Simulation summary

We ran PBE+D3(BJ) on VSSe (space group P3m1, trigonal) and found that its mean Fermi velocity is 3.116 10⁵ m/s, its spin polarisation near the Fermi level is 9.99 %, its shear modulus (Hill average) is 38.87 GPa, its Young's modulus (Hill average) is 89.43 GPa, its elastic constant C11 is 150.7 GPa and its elastic constant C12 is 12.37 GPa.
We ran GGA-PBEsol on stannite copper manganese tin sulfide (space group I4̄2m, tetragonal) (biaxially strained by +1.5% in the (001) plane) and found that its lattice constant a is 5.496 Å, its lattice constant c is 10.46 Å, its density is 4.507 g/cm³, its mean distance to the nearest neighbour is 2.313 Å, its shortest distance from Sn to its first shell of neighbours is 2.464 Å and its longest distance from Sn to its first shell of neighbours is 2.464 Å. As measured, unstrained Cu2MnSnS4 (I-42m) has a = 5.518, c = 10.807 Å (polycrystal). As measured, unstrained Cu2MnSnS4 (tetragonal, I-42m) has a density of 4.38 g/cm³.
We ran revTPSS on the tantalum molybdenum nitride TaMo₃N₄ (space group P2/m, monoclinic) (ε_[001] = +1.5%, uniaxial) and found that its density of states within about 0.2 eV of the Fermi level is 0.494 states/eV per atom.
When hexagonal perovskite caesium magnesium chloride (biaxially strained by +0.5% in the (0001) plane) is calculated with PET-OMat-S+D3(BJ) (machine-learned potential), the energy relative to the unstrained cell is 0.170 meV/atom and the mean in-plane stress, positive in tension is 0.190 GPa.
We ran GGA-PBE on HfZrSi2O8 (space group I-4m2) (+1.2% uniaxial strain along [100]) and found that its energy relative to the unstrained cell is 1.515 meV/atom and its uniaxial stress, positive in tension is 3.910 GPa.
We ran GGA-PBE on FeB-type titanium monosilicide and found that its density of states within about 0.2 eV of the Fermi level is 0.315 states/eV per atom.
When the indium gallium nitride InGa₅N₆ (space group Cm, monoclinic) is calculated with GGA-PBEsol, the lattice constant a is 11.96 Å, the lattice constant b is 3.233 Å, the lattice constant c is 7.720 Å, the density is 6.316 g/cm³, the mean distance to the nearest neighbour is 1.957 Å and the β of the conventional cell is 105.3 °.
We ran optB88-vdW on divanadium pentoxide (V₂O₅) (space group I4/mmm, tetragonal) (under 5 GPa) and found that its volume is 15.0 Å³ per atom. Experiment gives V2O5 (Pmmn) at ambient pressure a volume of 12.91 Å³/atom (diffraction).
We ran SevenNet-l3i5 (machine-learned potential) on zirconium(III) nitride (ZrN) (space group Fm3̄m, cubic) (constrained to the TiN lattice) and found that its shear modulus (Hill average) is 221.3 GPa, its Young's modulus (Hill average) is 601.9 GPa, its elastic constant C11 is 1495 GPa, its elastic constant C12 is 326.4 GPa, its elastic constant C44 is 99.68 GPa and its Poisson's ratio (Hill average) is 0.360. In the lab, unstrained ZrN (cubic rocksalt, Fm-3m) shows a shear modulus of 157 GPa. In the lab, unstrained ZrN (fcc, Fm-3m) shows a Young's modulus of 510 GPa.
When the silver gold oxide AgAuO (space group P4/mmm, tetragonal) is calculated with revPBE, the density of states within about 0.2 eV of the Fermi level is 0.247 states/eV per atom and the mean Fermi velocity is 7.099 10⁵ m/s.
We ran GGA-PBE on Li₂TaAsO₆ (space group R3̄, rhombohedral) and found that its elastic constant C33 is 294.0 GPa and its elastic constant C44 is 133.6 GPa.
We ran EAM (force field) on the Fe-Ni compound Fe₅Ni₂ (space group C2/m, monoclinic) and found that its bulk modulus is 163 GPa.
We ran PBE+D3(BJ) on the barium aluminum germanide BaAlGe (space group P6̄m2, hexagonal) (biaxially strained by +0.75% in the (0001) plane) and found that its density of states within about 0.2 eV of the Fermi level is 0.540 states/eV per atom, its mean Fermi velocity is 4.541 10⁵ m/s, its energy relative to the unstrained cell is 1.163 meV/atom and its mean in-plane stress, positive in tension is 0.882 GPa.
When NiAuSn8 (space group C222) (+2% biaxial strain in the (001) plane) is calculated with SevenNet-l3i5 (machine-learned potential), the energy relative to the unstrained cell is 3.263 meV/atom and the mean in-plane stress, positive in tension is 1.024 GPa.
We ran HSE06@PBE on zinc(II) fluoride (ZnF₂) (space group Fm3̄m, cubic) and found that its computed band gap is 5.78 eV. In the lab, ZnF2 (P42/mnm) shows a band gap of 7.0 eV.
When TiSi2C2Sn (space group P3m1) is calculated with GGA-PBE, the net moment is 0.02 μB per atom.
We ran GGA-PBEsol on the yttrium scandium gallium nitride YScGaN₃ (space group Imm2, orthorhombic) and found that its energy of formation is -1.28 eV per atom.
We ran HSE06@PBE on Dion–Jacobson layered perovskite CsLaNb₂O₇ (ε_[100] = +2%, uniaxial) and found that its computed band gap is 3.45 eV.
When ordered GaSe₀.₇₅S₀.₂₅ (space group P3m1, trigonal) is calculated with PBE+D3(BJ), the density is 4.768 g/cm³, the mean distance to the nearest neighbour is 2.445 Å, the lattice constant a is 3.739 Å, the lattice constant c is 15.76 Å and the mean distance from the Ga site to its 4 nearest neighbours is 2.452 Å.
When a sheet of GeScSbTe4 is calculated with GGA-PBEsol, the mean electron mass is 0.44 electron masses.
We ran GGA-PBEsol on the Ta-Re compound Ta₃Re₇ (space group P3m1, trigonal) (under 2 GPa) and found that its density of states within about 0.2 eV of the Fermi level is 0.919 states/eV per atom.
We ran HSE06@PBE on cubic rubidium trifluorozincate (biaxially strained by +1.5% in the (111) plane) and found that its computed smallest direct gap is 6.856 eV.
When the manganese zinc oxide Mn₄ZnO₈ (space group C2/m, monoclinic) is calculated with RPBE (remark: doubtful: it includes the strain energy of another functional's geometry), the energy of formation is -1.41 eV per atom.
When α-elemental iron is calculated with GGA-PBE, the volume is 11.5 Å³ per atom. In experiments on Fe (Im-3m), the volume is 11.78 Å³/atom (diffraction).
We ran SevenNet-l3i5 (machine-learned potential) on ordered In₀.₅Ga₀.₅N (space group P3m1, trigonal) (biaxially strained by -2% in the (0001) plane) and found that its energy relative to the unstrained cell is 10.32 meV/atom and its mean in-plane stress, positive in tension is -6.132 GPa.
When lithium tetrabromopalladate (Li₂PdBr₄) (space group P4/mmm, tetragonal) is calculated with GGA-PBE, the volume is 27.2 Å³ per atom.
We ran MACE-MPA-0 (machine-learned potential) on the Mo-Fe-Cu compound MoFeCu₂ (space group Pmmm, orthorhombic) and found that its bulk modulus is 185 GPa.
We ran PET-OMat-S (machine-learned potential) on Ta3NbO10 (space group Pm) (+1.5% uniaxial strain along [001]) and found that its volume is 14.3 Å³ per atom.
We ran GFN1-xTB (tight binding) on Ti₃VC₂N₂ (space group R3̄m, rhombohedral) (under uniaxial strain of +1.6% in the [0001] direction, other dimensions fixed) and found that its energy relative to the unstrained cell is 3.018 meV/atom and its uniaxial stress, positive in tension is 5.917 GPa.
We ran SCAN on the titanium tungsten silicide Ti₃WSi₈ (space group Amm2, orthorhombic) (constrained to the Ti₃WAl₈ lattice) and found that its computed band gap is 0.00 eV.
When ordered Cd₀.₅Zn₀.₅O (space group P3m1, trigonal) (applied [0001]–[11̄00] shear of +4.5%) is calculated with r²SCAN (remark: doubtful: it includes the strain energy of another functional's geometry), the energy relative to the unstrained cell is 1.825 meV/atom.
When the W-Cu-Al compound W₂CuAl₅ (space group P4/mmm, tetragonal) (biaxially strained by -0.8% in the (110) plane) is calculated with GGA-PBE (remark: doubtful: the result may have an error that comes from the set-up or the analysis), the energy relative to the unstrained cell is 2.670 meV/atom.